Calculated properties

[MACE-MPA-0 (machine-learned potential)] Sc2Co2MnRuGe4 [C222] (remark: not the ground state): bulk modulus = 114 GPa
[BLYP+D3(BJ)] cubic perovskite CsYbCl3, [110] axis strained uniaxially by +2.4%: lowest optical phonon at the zone centre (negative if imaginary) = 42.79 cm⁻¹
[GGA-PBEsol] AcOH [R-3m] (remark: without LO-TO splitting): top optical phonon = 872 cm⁻¹
[GGA-PBEsol] SnHfSi2O8 [Cmm2]: hole mass (harmonic mean over directions) = 1.752 m_e, shear modulus (Hill average) = 132.8 GPa, Young's modulus (Hill average) = 335.5 GPa, Poisson's ratio (Hill average) = 0.264, longitudinal speed of sound in a polycrystal = 7.867 km/s
[PET-OMAD-S (machine-learned potential)] RbCsMgBrCl3 [I4mm], +2% isotropic strain within the (001) plane (remark: without LO-TO splitting): top optical phonon = 281 cm⁻¹
[PET-OMAD-S (machine-learned potential)] Pd-Au compound Pd4Au [Immm], +0.5% isotropic strain within the (010) plane (remark: without LO-TO splitting): top optical phonon = 209 cm⁻¹
[WC] calcium yttrium carbide (CaYC4) [Cmmm]: energy of formation = -0.12 eV per atom
[AM05] V-Nb compound VNb [Fd-3m]: density of states within about 0.2 eV of the Fermi level = 1.569 states/eV per atom, mean Fermi velocity = 4.080 10⁵ m/s
[r2SCANh] Ba3As2P4N8O6 [P-1], [001] axis strained uniaxially by +2.4%: calculated smallest direct gap = 5.126 eV, energy relative to the unstrained cell = 3.938 meV/atom, uniaxial stress, positive in tension = 3.848 GPa
[r2SCAN+rVV10] lithium magnesium gallium oxide (LiMgGaO3) [Imm2]: calculated band gap = 4.21 eV
[r²SCAN] hexagonal-diamond germanium, +1.6% isotropic strain within the (0001) plane: volume = 23.4 Å³ per atom [experiment: unstrained Ge (Fd-3m): volume 22.64 Å³/atom (298 K, diffraction)]
[r²SCAN] Heusler CeAg2In (remark: without LO-TO splitting): top optical phonon = 135 cm⁻¹
[HSE06] CdMg3S2Te2 [Pm]: calculated smallest direct gap = 1.848 eV
[GGA-PBEsol] TaNb3AsBi3 [Pmm2]: energy of formation = 0.10 eV per atom
[GGA-PBEsol] potassium silver tin chloride (KAgSnCl6) [P312]: lowest optical phonon at the zone centre (negative if imaginary) = 19.05 cm⁻¹, mean electronic relative permittivity = 2.986, long-wavelength refractive index (mean over directions) = 1.728
[rVV10] ZrPb2S5Se [P3m1]: elastic constant C44 = 3.56 GPa, Poisson's ratio (Hill average) = 0.349